Simulation summary

DFT-PBE predicts that orthorhombic NaTaO3 in Pnma has a volume of 12.1 Å³/atom. As measured, NaTaO3 (Pnma) has a volume of 11.74 Å³/atom (diffraction).
PBE+U gives sodium manganese bismuth oxide (NaMn2BiO4) in P4/nmm a volume of 16.4 Å³/atom.